First-principles data

[GAM] trigonal Ga3B3As4Sb2 (space group P3m1, trigonal): theoretical E_gap = 0.0 eV
[r2SCAN meta-GGA] monoclinic Nb2NiBi (space group P2_1/m, monoclinic), (010)-plane biaxial strain: +1%: a = 6.103 Å, lattice parameter b = 3.653 Å, unit-cell parameter c = 6.908 Å, crystallographic density Dx = 10.21 g/cc, average nearest-neighbour interatomic distance = 2.607 Å, minimum first-shell distance around Ni = 2.580 Å
[SevenNet-l3i5 (machine-learned potential)] tetragonal Ca2IrO4 (space group I4/mmm, tetragonal): mean atomic volume = 13 Å³ per atom; vs observed: Ca2IrO4 (P-62m): volume 11.70 Å³/atom (diffraction)
[BEEF-vdW] orthorhombic NbGe (space group Immm, orthorhombic), ε = +1.5% along [100], all other strain components zero: theoretical E_gap = 0.0 eV